Crystal & Symmetry & Method & Average volume per atom [Å³ per atom] & measured \\
\hline
MnPtSb & P4$_2$/mmc & MACE-MPA-0 (machine-learned potential) & 20.6 & MnPtSb (F-43m): volume = 19.81 Å³/atom (diffraction) \\
SnSi3C2Ge2 & P3m1 & PET-MAD-S 1.6 (machine-learned potential) & 15.8 & - \\